crystal; method; volume [Å³ per atom]; experiment
vacancy-ordered double perovskite cesium hexaiodostannate; r2SCAN+rVV10; 43.5; volume = 43.67 Å³/atom (293 K, diffraction)